DFT results

According to r²SCAN, the (010) surface of Ca2AuN (space group Cmcm) has a work function of 3.99 eV.
According to r2SCAN+rVV10, orthorhombic AgTe$_{5}$ (100) (space group Cmcm, orthorhombic) has a work function of 4.97 eV.
As measured, TaB (Cmcm) has a work function of 2.89 eV. According to r²SCAN, CrB-type tantalum monoboride (150) has a work function of 4.62 eV.
According to r²SCAN, the (001) surface of TcNi (space group I41/amd) (no spin) has a work function of 4.62 eV.
At the r²SCAN level, trigonal YHf$_{2}$N$_{3}$ (10$\bar{1}$1) (space group P$\bar{3}$m1, trigonal) shows a work function of 2.54 eV.
According to r²SCAN, tetragonal RbGa$_{3}$ (100) (space group I$\bar{4}$m2, tetragonal) has a work function of 3.04 eV.
According to r²SCAN, full-Heusler Co$_{2}$CrAl (110) has a work function of 4.70 eV.
According to r²SCAN, the (010) surface of Hf6NiAl2 (space group Ama2) (no spin) has a work function of 4.10 eV.
According to r²SCAN, monoclinic Sc$_{2}$NiSi (100) (space group P2$_{1}$/m, monoclinic) (non-spin-polarized) has a work function of 3.26 eV.
At the r²SCAN level, orthorhombic Ca$_{2}$Pd$_{4}$Ge$_{3}$ (111) (space group Cmce, orthorhombic) shows a work function of 3.23 eV.
According to r2SCAN+rVV10, monoclinic Bi$_{5}$In$_{2}$O$_{12}$ (100) (space group C2/m, monoclinic) has a work function of 5.31 eV.
Experimentally, FeSi2 (Cmce) has a work function of 4.7 eV (film, ultraviolet photoelectron spectroscopy). At the r²SCAN level, the (101) face of orthorhombic FeSi$_{2}$ (iron disilicide) (space group Cmce, orthorhombic) (non-spin-polarized) shows a work function of 4.91 eV.
According to r²SCAN, cubic TaMnCo$_{4}$ (100) (space group F$\bar{4}$3m, cubic) has a work function of 4.27 eV.
At the r²SCAN level, the (101) surface of MoMnAs2 (space group P21/m) shows a work function of 4.76 eV.
At the r²SCAN level, orthorhombic Y$_{3}$Cu$_{2}$ (010) (space group Cmmm, orthorhombic) shows a work function of 2.89 eV.
According to r²SCAN, trigonal Cr$_{5}$Ga (01$\bar{1}$2) (space group P$\bar{3}$m1, trigonal) has a work function of 4.64 eV.
At the r²SCAN level, orthorhombic Y$_{3}$Ag (111) (space group Pnma, orthorhombic) shows a work function of 3.04 eV.
According to r²SCAN, rhombohedral PdAu (01$\bar{1}$2) (space group R$\bar{3}$m, rhombohedral) has a work function of 5.33 eV.
At the r²SCAN level, orthorhombic Tc$_{2}$FeAl$_{3}$ (110) (space group Pmmm, orthorhombic) shows a work function of 4.47 eV.
According to r²SCAN, tetragonal YCo$_{2}$B$_{2}$ (105) (space group I4/mmm, tetragonal) (non-spin-polarized) has a work function of 3.30 eV.
At the r²SCAN level, the (012) surface of TiCu3 (space group Pmmn) shows a work function of 4.69 eV.
According to r²SCAN, tetragonal Zr$_{8}$Bi (301) (space group I4/mmm, tetragonal) has a work function of 4.08 eV.
At the r²SCAN level, tetragonal MnFeGa$_{2}$ (111) (space group P4/mmm, tetragonal) shows a work function of 4.61 eV.
According to r²SCAN, tetragonal KNi$_{2}$S$_{2}$ (101) (space group I4/mmm, tetragonal) has a work function of 3.03 eV.
At the r²SCAN level, cubic Ti$_{2}$CoNi (110) (space group Fm$\bar{3}$m, cubic) shows a work function of 4.13 eV.
At the r²SCAN level, tetragonal MgMnGe (001) (space group P4/nmm, tetragonal) shows a work function of 3.46 eV.
At the r²SCAN level, triclinic Fe$_{13}$Ge$_{2}$ (110) (space group P$\bar{1}$, triclinic) shows a work function of 4.08 eV.
According to r²SCAN, the (11-24) surface of Li4MgGe (space group P6/mmm) has a work function of 2.89 eV.
At the r²SCAN level, hexagonal Pt$_{3}$In$_{2}$ (10$\bar{1}$1) (space group P6$_{3}$/mmc, hexagonal) shows a work function of 4.63 eV.
According to r2SCAN+rVV10, orthorhombic AgSbTe (100) (space group Pnma, orthorhombic) has a work function of 4.51 eV.
At the GGA-PBEsol level, orthorhombic NdRhIn$_{2}$ (010) (space group Cmcm, orthorhombic) shows a work function of 3.26 eV.
At the r²SCAN level, cubic Ti$_{2}$NbPd (210) (space group Fm$\bar{3}$m, cubic) shows a work function of 3.83 eV.